Simulation summary

Formula & Space group & Theory & Remark & Result & lab value \\
\hline
In2TlKTeSe3 & P4/mbm & r²SCAN+rVV10 & - & a-axis lattice thermal conductivity at room temperature (r2SCAN, phonon BTE) 0.49 W m⁻¹ K⁻¹; b-axis lattice thermal conductivity at room temperature from the Boltzmann transport equation with r2SCAN 0.49 W m⁻¹ K⁻¹; c-axis lattice thermal conductivity at room temperature from the Boltzmann transport equation with r2SCAN 0.75 W m⁻¹ K⁻¹; Λ at κ_cum/κ_L = 0.5 (r2SCAN phonon BTE, 300 K) 11.9 nm; isotopically pure average lattice thermal conductivity at room temperature (r2SCAN, BTE) 0.59 W m⁻¹ K⁻¹; fractional four-phonon contribution to the inverse lifetime of heat-carrying phonons at room temperature from Boltzmann transport theory at the r2SCAN level 19.0 % & - \\
HfSnO4 (hafnium tin oxide) & Pmmm & r2SCAN & - & a-axis lattice thermal conductivity at room temperature (r2SCAN, phonon BTE) 20.56 W m⁻¹ K⁻¹; b-axis lattice thermal conductivity at room temperature from the Boltzmann transport equation with r2SCAN 23.00 W m⁻¹ K⁻¹; c-axis lattice thermal conductivity at room temperature from the Boltzmann transport equation with r2SCAN 36.31 W m⁻¹ K⁻¹; Λ at κ_cum/κ_L = 0.5 (r2SCAN phonon BTE, 300 K) 52.3 nm; isotopically pure average lattice thermal conductivity at room temperature (r2SCAN, BTE) 27.18 W m⁻¹ K⁻¹; fractional four-phonon contribution to the inverse lifetime of heat-carrying phonons at room temperature from Boltzmann transport theory at the r2SCAN level 4.4 % & - \\
Mo9AgTl2NaSe11 & P-1 & r2SCAN & - & a-axis lattice thermal conductivity at room temperature (r2SCAN, phonon BTE) 0.30 W m⁻¹ K⁻¹; b-axis lattice thermal conductivity at room temperature from the Boltzmann transport equation with r2SCAN 0.28 W m⁻¹ K⁻¹; c-axis lattice thermal conductivity at room temperature from the Boltzmann transport equation with r2SCAN 0.33 W m⁻¹ K⁻¹; Λ at κ_cum/κ_L = 0.5 (r2SCAN phonon BTE, 300 K) 2.7 nm; isotopically pure average lattice thermal conductivity at room temperature (r2SCAN, BTE) 0.32 W m⁻¹ K⁻¹; fractional four-phonon contribution to the inverse lifetime of heat-carrying phonons at room temperature from Boltzmann transport theory at the r2SCAN level 20.5 % & - \\
Ag3Cd3Ga11Te20 (silver cadmium gallium telluride) & R3 & r²SCAN+rVV10 & - & a-axis lattice thermal conductivity at room temperature (r2SCAN, phonon BTE) 0.57 W m⁻¹ K⁻¹; b-axis lattice thermal conductivity at room temperature from the Boltzmann transport equation with r2SCAN 0.57 W m⁻¹ K⁻¹; c-axis lattice thermal conductivity at room temperature from the Boltzmann transport equation with r2SCAN 0.62 W m⁻¹ K⁻¹; Λ at κ_cum/κ_L = 0.5 (r2SCAN phonon BTE, 300 K) 96.7 nm; isotopically pure average lattice thermal conductivity at room temperature (r2SCAN, BTE) 0.59 W m⁻¹ K⁻¹; fractional four-phonon contribution to the inverse lifetime of heat-carrying phonons at room temperature from Boltzmann transport theory at the r2SCAN level 22.0 % & - \\
LiBe2GaSe4 & Pc & r²SCAN+rVV10 & - & a-axis lattice thermal conductivity at room temperature (r2SCAN, phonon BTE) 14.70 W m⁻¹ K⁻¹; b-axis lattice thermal conductivity at room temperature from the Boltzmann transport equation with r2SCAN 12.96 W m⁻¹ K⁻¹; c-axis lattice thermal conductivity at room temperature from the Boltzmann transport equation with r2SCAN 15.50 W m⁻¹ K⁻¹; Λ at κ_cum/κ_L = 0.5 (r2SCAN phonon BTE, 300 K) 182.6 nm; isotopically pure average lattice thermal conductivity at room temperature (r2SCAN, BTE) 15.15 W m⁻¹ K⁻¹; fractional four-phonon contribution to the inverse lifetime of heat-carrying phonons at room temperature from Boltzmann transport theory at the r2SCAN level 5.9 % & - \\
FePS3 & C2/m & r²SCAN+rVV10 & without scattering by spins & a-axis lattice thermal conductivity at room temperature (r2SCAN, phonon BTE) 2.95 W m⁻¹ K⁻¹; b-axis lattice thermal conductivity at room temperature from the Boltzmann transport equation with r2SCAN 2.93 W m⁻¹ K⁻¹; c-axis lattice thermal conductivity at room temperature from the Boltzmann transport equation with r2SCAN 1.52 W m⁻¹ K⁻¹; isotopically pure average lattice thermal conductivity at room temperature (r2SCAN, BTE) 2.41 W m⁻¹ K⁻¹; lattice contribution to the thermal conductivity at room temperature, maximized over direction (Boltzmann equation, r2SCAN functional) 2.95 W m⁻¹ K⁻¹ & thermal conductivity = 2.7 W/(m K) (single crystal, in the basal plane, 300 K, time-resolved magneto-optical Kerr effect), thermal conductivity = 0.85 W/(m K) (single crystal, along c, 300 K, time-resolved magneto-optical Kerr effect) \\
orthorhombic BeSiN2 & - & r2SCAN & - & a-axis lattice thermal conductivity at room temperature (r2SCAN, phonon BTE) 146.64 W m⁻¹ K⁻¹; b-axis lattice thermal conductivity at room temperature from the Boltzmann transport equation with r2SCAN 140.83 W m⁻¹ K⁻¹; c-axis lattice thermal conductivity at room temperature from the Boltzmann transport equation with r2SCAN 145.90 W m⁻¹ K⁻¹; Λ at κ_cum/κ_L = 0.5 (r2SCAN phonon BTE, 300 K) 192.7 nm; isotopically pure average lattice thermal conductivity at room temperature (r2SCAN, BTE) 149.78 W m⁻¹ K⁻¹; fractional four-phonon contribution to the inverse lifetime of heat-carrying phonons at room temperature from Boltzmann transport theory at the r2SCAN level 1.8 % & - \\
Cd3HgGeTe6 & P21 & r2SCAN & - & a-axis lattice thermal conductivity at room temperature (r2SCAN, phonon BTE) 1.01 W m⁻¹ K⁻¹; b-axis lattice thermal conductivity at room temperature from the Boltzmann transport equation with r2SCAN 1.08 W m⁻¹ K⁻¹; c-axis lattice thermal conductivity at room temperature from the Boltzmann transport equation with r2SCAN 0.97 W m⁻¹ K⁻¹; Λ at κ_cum/κ_L = 0.5 (r2SCAN phonon BTE, 300 K) 103.3 nm; isotopically pure average lattice thermal conductivity at room temperature (r2SCAN, BTE) 1.02 W m⁻¹ K⁻¹; fractional four-phonon contribution to the inverse lifetime of heat-carrying phonons at room temperature from Boltzmann transport theory at the r2SCAN level 16.1 % & - \\
inverse perovskite Sr3SbN & - & r²SCAN+rVV10 & - & a-axis lattice thermal conductivity at room temperature (r2SCAN, phonon BTE) 2.78 W m⁻¹ K⁻¹; b-axis lattice thermal conductivity at room temperature from the Boltzmann transport equation with r2SCAN 2.78 W m⁻¹ K⁻¹; c-axis lattice thermal conductivity at room temperature from the Boltzmann transport equation with r2SCAN 2.78 W m⁻¹ K⁻¹; Λ at κ_cum/κ_L = 0.5 (r2SCAN phonon BTE, 300 K) 4.7 nm; isotopically pure average lattice thermal conductivity at room temperature (r2SCAN, BTE) 2.79 W m⁻¹ K⁻¹; fractional four-phonon contribution to the inverse lifetime of heat-carrying phonons at room temperature from Boltzmann transport theory at the r2SCAN level 14.4 % & - \\
ZnPtF6 & R-3 & r2SCAN & - & a-axis lattice thermal conductivity at room temperature (r2SCAN, phonon BTE) 5.99 W m⁻¹ K⁻¹; b-axis lattice thermal conductivity at room temperature from the Boltzmann transport equation with r2SCAN 5.99 W m⁻¹ K⁻¹; c-axis lattice thermal conductivity at room temperature from the Boltzmann transport equation with r2SCAN 8.59 W m⁻¹ K⁻¹; Λ at κ_cum/κ_L = 0.5 (r2SCAN phonon BTE, 300 K) 23.0 nm; isotopically pure average lattice thermal conductivity at room temperature (r2SCAN, BTE) 6.88 W m⁻¹ K⁻¹; fractional four-phonon contribution to the inverse lifetime of heat-carrying phonons at room temperature from Boltzmann transport theory at the r2SCAN level 9.3 % & - \\
MgSi2P2Cl2 & R-3m & r²SCAN+rVV10 & - & a-axis lattice thermal conductivity at room temperature (r2SCAN, phonon BTE) 41.66 W m⁻¹ K⁻¹; b-axis lattice thermal conductivity at room temperature from the Boltzmann transport equation with r2SCAN 41.66 W m⁻¹ K⁻¹; c-axis lattice thermal conductivity at room temperature from the Boltzmann transport equation with r2SCAN 1.17 W m⁻¹ K⁻¹; Λ at κ_cum/κ_L = 0.5 (r2SCAN phonon BTE, 300 K) 105.7 nm; isotopically pure average lattice thermal conductivity at room temperature (r2SCAN, BTE) 28.91 W m⁻¹ K⁻¹; fractional four-phonon contribution to the inverse lifetime of heat-carrying phonons at room temperature from Boltzmann transport theory at the r2SCAN level 9.0 % & - \\
WO2 & Pbcn & r2SCAN & without scattering by electrons & a-axis lattice thermal conductivity at room temperature (r2SCAN, phonon BTE) 20.83 W m⁻¹ K⁻¹; b-axis lattice thermal conductivity at room temperature from the Boltzmann transport equation with r2SCAN 19.17 W m⁻¹ K⁻¹; c-axis lattice thermal conductivity at room temperature from the Boltzmann transport equation with r2SCAN 20.38 W m⁻¹ K⁻¹; isotopically pure average lattice thermal conductivity at room temperature (r2SCAN, BTE) 20.28 W m⁻¹ K⁻¹; lattice contribution to the thermal conductivity at room temperature, maximized over direction (Boltzmann equation, r2SCAN functional) 20.83 W m⁻¹ K⁻¹ & - \\
Cu2BeSnTe4 (copper beryllium tin telluride) & I-4 & r²SCAN+rVV10 & - & a-axis lattice thermal conductivity at room temperature (r2SCAN, phonon BTE) 9.79 W m⁻¹ K⁻¹; b-axis lattice thermal conductivity at room temperature from the Boltzmann transport equation with r2SCAN 9.79 W m⁻¹ K⁻¹; c-axis lattice thermal conductivity at room temperature from the Boltzmann transport equation with r2SCAN 8.34 W m⁻¹ K⁻¹; Λ at κ_cum/κ_L = 0.5 (r2SCAN phonon BTE, 300 K) 130.7 nm; isotopically pure average lattice thermal conductivity at room temperature (r2SCAN, BTE) 9.56 W m⁻¹ K⁻¹; fractional four-phonon contribution to the inverse lifetime of heat-carrying phonons at room temperature from Boltzmann transport theory at the r2SCAN level 14.1 % & - \\
δ-LaB3O6 & - & r2SCAN & - & a-axis lattice thermal conductivity at room temperature (r2SCAN, phonon BTE) 5.90 W m⁻¹ K⁻¹; b-axis lattice thermal conductivity at room temperature from the Boltzmann transport equation with r2SCAN 5.99 W m⁻¹ K⁻¹; c-axis lattice thermal conductivity at room temperature from the Boltzmann transport equation with r2SCAN 5.79 W m⁻¹ K⁻¹; Λ at κ_cum/κ_L = 0.5 (r2SCAN phonon BTE, 300 K) 19.6 nm; isotopically pure average lattice thermal conductivity at room temperature (r2SCAN, BTE) 5.95 W m⁻¹ K⁻¹; fractional four-phonon contribution to the inverse lifetime of heat-carrying phonons at room temperature from Boltzmann transport theory at the r2SCAN level 4.7 % & - \\
orthorhombic SiAs2 & Pbam & r²SCAN+rVV10 & - & a-axis lattice thermal conductivity at room temperature (r2SCAN, phonon BTE) 5.43 W m⁻¹ K⁻¹; b-axis lattice thermal conductivity at room temperature from the Boltzmann transport equation with r2SCAN 1.76 W m⁻¹ K⁻¹; c-axis lattice thermal conductivity at room temperature from the Boltzmann transport equation with r2SCAN 42.77 W m⁻¹ K⁻¹; Λ at κ_cum/κ_L = 0.5 (r2SCAN phonon BTE, 300 K) 87.2 nm; isotopically pure average lattice thermal conductivity at room temperature (r2SCAN, BTE) 16.84 W m⁻¹ K⁻¹; fractional four-phonon contribution to the inverse lifetime of heat-carrying phonons at room temperature from Boltzmann transport theory at the r2SCAN level 7.0 % & - \\
Fe-V-Al compound Fe2VAl & Fm-3m & r2SCAN & - & a-axis lattice thermal conductivity at room temperature (r2SCAN, phonon BTE) 89.46 W m⁻¹ K⁻¹; b-axis lattice thermal conductivity at room temperature from the Boltzmann transport equation with r2SCAN 89.46 W m⁻¹ K⁻¹; c-axis lattice thermal conductivity at room temperature from the Boltzmann transport equation with r2SCAN 89.46 W m⁻¹ K⁻¹; Λ at κ_cum/κ_L = 0.5 (r2SCAN phonon BTE, 300 K) 66.0 nm; isotopically pure average lattice thermal conductivity at room temperature (r2SCAN, BTE) 97.42 W m⁻¹ K⁻¹; fractional four-phonon contribution to the inverse lifetime of heat-carrying phonons at room temperature from Boltzmann transport theory at the r2SCAN level 6.1 % & thermal conductivity = 22.8 W/(m K) (polycrystal, 300 K, less the electrons' part, measured total less the Wiedemann-Franz part), thermal conductivity = 26 W/(m K) (polycrystal, 300 K, less the electrons' part, laser flash and 3-omega) \\
VCuLi2Se2S2 & Pmn21 & r2SCAN & - & a-axis lattice thermal conductivity at room temperature (r2SCAN, phonon BTE) 4.16 W m⁻¹ K⁻¹; b-axis lattice thermal conductivity at room temperature from the Boltzmann transport equation with r2SCAN 2.32 W m⁻¹ K⁻¹; c-axis lattice thermal conductivity at room temperature from the Boltzmann transport equation with r2SCAN 3.03 W m⁻¹ K⁻¹; Λ at κ_cum/κ_L = 0.5 (r2SCAN phonon BTE, 300 K) 67.8 nm; isotopically pure average lattice thermal conductivity at room temperature (r2SCAN, BTE) 3.20 W m⁻¹ K⁻¹; fractional four-phonon contribution to the inverse lifetime of heat-carrying phonons at room temperature from Boltzmann transport theory at the r2SCAN level 20.6 % & - \\
Zn2AgBO4 & I-42m & r2SCAN & - & a-axis lattice thermal conductivity at room temperature (r2SCAN, phonon BTE) 7.15 W m⁻¹ K⁻¹; b-axis lattice thermal conductivity at room temperature from the Boltzmann transport equation with r2SCAN 7.15 W m⁻¹ K⁻¹; c-axis lattice thermal conductivity at room temperature from the Boltzmann transport equation with r2SCAN 5.26 W m⁻¹ K⁻¹; Λ at κ_cum/κ_L = 0.5 (r2SCAN phonon BTE, 300 K) 38.2 nm; isotopically pure average lattice thermal conductivity at room temperature (r2SCAN, BTE) 6.69 W m⁻¹ K⁻¹; fractional four-phonon contribution to the inverse lifetime of heat-carrying phonons at room temperature from Boltzmann transport theory at the r2SCAN level 14.7 % & - \\
PtSiS & Pbca & r²SCAN+rVV10 & - & a-axis lattice thermal conductivity at room temperature (r2SCAN, phonon BTE) 32.30 W m⁻¹ K⁻¹; b-axis lattice thermal conductivity at room temperature from the Boltzmann transport equation with r2SCAN 30.70 W m⁻¹ K⁻¹; c-axis lattice thermal conductivity at room temperature from the Boltzmann transport equation with r2SCAN 21.41 W m⁻¹ K⁻¹; Λ at κ_cum/κ_L = 0.5 (r2SCAN phonon BTE, 300 K) 194.7 nm; isotopically pure average lattice thermal conductivity at room temperature (r2SCAN, BTE) 28.79 W m⁻¹ K⁻¹; fractional four-phonon contribution to the inverse lifetime of heat-carrying phonons at room temperature from Boltzmann transport theory at the r2SCAN level 3.5 % & - \\
BaPdP & P21/c & r²SCAN+rVV10 & - & a-axis lattice thermal conductivity at room temperature (r2SCAN, phonon BTE) 2.39 W m⁻¹ K⁻¹; b-axis lattice thermal conductivity at room temperature from the Boltzmann transport equation with r2SCAN 2.77 W m⁻¹ K⁻¹; c-axis lattice thermal conductivity at room temperature from the Boltzmann transport equation with r2SCAN 3.25 W m⁻¹ K⁻¹; Λ at κ_cum/κ_L = 0.5 (r2SCAN phonon BTE, 300 K) 23.8 nm; isotopically pure average lattice thermal conductivity at room temperature (r2SCAN, BTE) 2.66 W m⁻¹ K⁻¹; fractional four-phonon contribution to the inverse lifetime of heat-carrying phonons at room temperature from Boltzmann transport theory at the r2SCAN level 4.1 % & - \\
MgCd4S5 (magnesium cadmium sulfide) & I-4 & r²SCAN+rVV10 & - & a-axis lattice thermal conductivity at room temperature (r2SCAN, phonon BTE) 7.32 W m⁻¹ K⁻¹; b-axis lattice thermal conductivity at room temperature from the Boltzmann transport equation with r2SCAN 7.32 W m⁻¹ K⁻¹; c-axis lattice thermal conductivity at room temperature from the Boltzmann transport equation with r2SCAN 5.81 W m⁻¹ K⁻¹; Λ at κ_cum/κ_L = 0.5 (r2SCAN phonon BTE, 300 K) 188.5 nm; isotopically pure average lattice thermal conductivity at room temperature (r2SCAN, BTE) 6.95 W m⁻¹ K⁻¹; fractional four-phonon contribution to the inverse lifetime of heat-carrying phonons at room temperature from Boltzmann transport theory at the r2SCAN level 21.7 % & - \\
δ-GeS2 & I41/acd & r²SCAN+rVV10 & - & a-axis lattice thermal conductivity at room temperature (r2SCAN, phonon BTE) 1.66 W m⁻¹ K⁻¹; b-axis lattice thermal conductivity at room temperature from the Boltzmann transport equation with r2SCAN 1.66 W m⁻¹ K⁻¹; c-axis lattice thermal conductivity at room temperature from the Boltzmann transport equation with r2SCAN 2.28 W m⁻¹ K⁻¹; Λ at κ_cum/κ_L = 0.5 (r2SCAN phonon BTE, 300 K) 32.2 nm; isotopically pure average lattice thermal conductivity at room temperature (r2SCAN, BTE) 1.90 W m⁻¹ K⁻¹; fractional four-phonon contribution to the inverse lifetime of heat-carrying phonons at room temperature from Boltzmann transport theory at the r2SCAN level 11.0 % & - \\
Mg3CdSe4 (magnesium cadmium selenide) & P-43m & r²SCAN+rVV10 & - & a-axis lattice thermal conductivity at room temperature (r2SCAN, phonon BTE) 8.50 W m⁻¹ K⁻¹; b-axis lattice thermal conductivity at room temperature from the Boltzmann transport equation with r2SCAN 8.50 W m⁻¹ K⁻¹; c-axis lattice thermal conductivity at room temperature from the Boltzmann transport equation with r2SCAN 8.50 W m⁻¹ K⁻¹; Λ at κ_cum/κ_L = 0.5 (r2SCAN phonon BTE, 300 K) 92.7 nm; isotopically pure average lattice thermal conductivity at room temperature (r2SCAN, BTE) 8.86 W m⁻¹ K⁻¹; fractional four-phonon contribution to the inverse lifetime of heat-carrying phonons at room temperature from Boltzmann transport theory at the r2SCAN level 17.2 % & - \\
Ca2MgC3O9 & P-3c1 & r2SCAN & - & a-axis lattice thermal conductivity at room temperature (r2SCAN, phonon BTE) 3.29 W m⁻¹ K⁻¹; b-axis lattice thermal conductivity at room temperature from the Boltzmann transport equation with r2SCAN 3.29 W m⁻¹ K⁻¹; c-axis lattice thermal conductivity at room temperature from the Boltzmann transport equation with r2SCAN 3.07 W m⁻¹ K⁻¹; Λ at κ_cum/κ_L = 0.5 (r2SCAN phonon BTE, 300 K) 16.0 nm; isotopically pure average lattice thermal conductivity at room temperature (r2SCAN, BTE) 3.26 W m⁻¹ K⁻¹; fractional four-phonon contribution to the inverse lifetime of heat-carrying phonons at room temperature from Boltzmann transport theory at the r2SCAN level 24.0 % & - \\
Y2IrO6 (yttrium iridium oxide) & P21/c & r2SCAN & without scattering by spins & a-axis lattice thermal conductivity at room temperature (r2SCAN, phonon BTE) 3.98 W m⁻¹ K⁻¹; b-axis lattice thermal conductivity at room temperature from the Boltzmann transport equation with r2SCAN 4.77 W m⁻¹ K⁻¹; c-axis lattice thermal conductivity at room temperature from the Boltzmann transport equation with r2SCAN 2.59 W m⁻¹ K⁻¹; isotopically pure average lattice thermal conductivity at room temperature (r2SCAN, BTE) 3.71 W m⁻¹ K⁻¹; lattice contribution to the thermal conductivity at room temperature, maximized over direction (Boltzmann equation, r2SCAN functional) 4.77 W m⁻¹ K⁻¹ & - \\
Sc2Ti2O7 (scandium titanium oxide) & C2/m & r2SCAN & - & a-axis lattice thermal conductivity at room temperature (r2SCAN, phonon BTE) 7.58 W m⁻¹ K⁻¹; b-axis lattice thermal conductivity at room temperature from the Boltzmann transport equation with r2SCAN 6.42 W m⁻¹ K⁻¹; c-axis lattice thermal conductivity at room temperature from the Boltzmann transport equation with r2SCAN 6.62 W m⁻¹ K⁻¹; Λ at κ_cum/κ_L = 0.5 (r2SCAN phonon BTE, 300 K) 42.9 nm; isotopically pure average lattice thermal conductivity at room temperature (r2SCAN, BTE) 6.88 W m⁻¹ K⁻¹; fractional four-phonon contribution to the inverse lifetime of heat-carrying phonons at room temperature from Boltzmann transport theory at the r2SCAN level 13.0 % & - \\
rock-salt ZnO & - & r2SCAN & - & a-axis lattice thermal conductivity at room temperature (r2SCAN, phonon BTE) 10.27 W m⁻¹ K⁻¹; b-axis lattice thermal conductivity at room temperature from the Boltzmann transport equation with r2SCAN 10.27 W m⁻¹ K⁻¹; c-axis lattice thermal conductivity at room temperature from the Boltzmann transport equation with r2SCAN 10.27 W m⁻¹ K⁻¹; Λ at κ_cum/κ_L = 0.5 (r2SCAN phonon BTE, 300 K) 30.4 nm; isotopically pure average lattice thermal conductivity at room temperature (r2SCAN, BTE) 10.41 W m⁻¹ K⁻¹; fractional four-phonon contribution to the inverse lifetime of heat-carrying phonons at room temperature from Boltzmann transport theory at the r2SCAN level 19.0 % & ZnO (P63mc): thermal conductivity = 54 W/(m K) (single crystal, along c, 300 K); ZnO (wurtzite, P63mc): thermal conductivity = 60 W/(m K) (in the basal plane) \\
LiGa3SnP4 (lithium gallium tin phosphide) & P3m1 & r²SCAN+rVV10 & - & a-axis lattice thermal conductivity at room temperature (r2SCAN, phonon BTE) 14.34 W m⁻¹ K⁻¹; b-axis lattice thermal conductivity at room temperature from the Boltzmann transport equation with r2SCAN 14.34 W m⁻¹ K⁻¹; c-axis lattice thermal conductivity at room temperature from the Boltzmann transport equation with r2SCAN 1.74 W m⁻¹ K⁻¹; Λ at κ_cum/κ_L = 0.5 (r2SCAN phonon BTE, 300 K) 88.6 nm; isotopically pure average lattice thermal conductivity at room temperature (r2SCAN, BTE) 10.53 W m⁻¹ K⁻¹; fractional four-phonon contribution to the inverse lifetime of heat-carrying phonons at room temperature from Boltzmann transport theory at the r2SCAN level 12.9 % & - \\
Pt2TiO6 & Pnn2 & r2SCAN & - & a-axis lattice thermal conductivity at room temperature (r2SCAN, phonon BTE) 8.61 W m⁻¹ K⁻¹; b-axis lattice thermal conductivity at room temperature from the Boltzmann transport equation with r2SCAN 11.24 W m⁻¹ K⁻¹; c-axis lattice thermal conductivity at room temperature from the Boltzmann transport equation with r2SCAN 32.70 W m⁻¹ K⁻¹; Λ at κ_cum/κ_L = 0.5 (r2SCAN phonon BTE, 300 K) 56.7 nm; isotopically pure average lattice thermal conductivity at room temperature (r2SCAN, BTE) 17.61 W m⁻¹ K⁻¹; fractional four-phonon contribution to the inverse lifetime of heat-carrying phonons at room temperature from Boltzmann transport theory at the r2SCAN level 7.8 % & - \\
ZnCo2Se4 (zinc cobalt selenide) & P3m1 & r²SCAN+rVV10 & without scattering by electrons or spins; metallic, and in good metals electrons carry most of the heat; the lattice part leaves out scattering by electrons, so may be too high & a-axis lattice thermal conductivity at room temperature (r2SCAN, phonon BTE) 6.40 W m⁻¹ K⁻¹; b-axis lattice thermal conductivity at room temperature from the Boltzmann transport equation with r2SCAN 6.40 W m⁻¹ K⁻¹; c-axis lattice thermal conductivity at room temperature from the Boltzmann transport equation with r2SCAN 0.54 W m⁻¹ K⁻¹; isotopically pure average lattice thermal conductivity at room temperature (r2SCAN, BTE) 4.59 W m⁻¹ K⁻¹; lattice contribution to the thermal conductivity at room temperature, maximized over direction (Boltzmann equation, r2SCAN functional) 6.40 W m⁻¹ K⁻¹ & - \\
Mg4V2O9 & P-3c1 & r2SCAN & - & a-axis lattice thermal conductivity at room temperature (r2SCAN, phonon BTE) 4.57 W m⁻¹ K⁻¹; b-axis lattice thermal conductivity at room temperature from the Boltzmann transport equation with r2SCAN 4.57 W m⁻¹ K⁻¹; c-axis lattice thermal conductivity at room temperature from the Boltzmann transport equation with r2SCAN 5.12 W m⁻¹ K⁻¹; Λ at κ_cum/κ_L = 0.5 (r2SCAN phonon BTE, 300 K) 21.7 nm; isotopically pure average lattice thermal conductivity at room temperature (r2SCAN, BTE) 4.81 W m⁻¹ K⁻¹; fractional four-phonon contribution to the inverse lifetime of heat-carrying phonons at room temperature from Boltzmann transport theory at the r2SCAN level 14.9 % & - \\
Si16BC14N & P-42m & r2SCAN & - & a-axis lattice thermal conductivity at room temperature (r2SCAN, phonon BTE) 295.55 W m⁻¹ K⁻¹; b-axis lattice thermal conductivity at room temperature from the Boltzmann transport equation with r2SCAN 295.55 W m⁻¹ K⁻¹; c-axis lattice thermal conductivity at room temperature from the Boltzmann transport equation with r2SCAN 241.57 W m⁻¹ K⁻¹; Λ at κ_cum/κ_L = 0.5 (r2SCAN phonon BTE, 300 K) 465.0 nm; isotopically pure average lattice thermal conductivity at room temperature (r2SCAN, BTE) 308.52 W m⁻¹ K⁻¹; fractional four-phonon contribution to the inverse lifetime of heat-carrying phonons at room temperature from Boltzmann transport theory at the r2SCAN level 1.3 % & - \\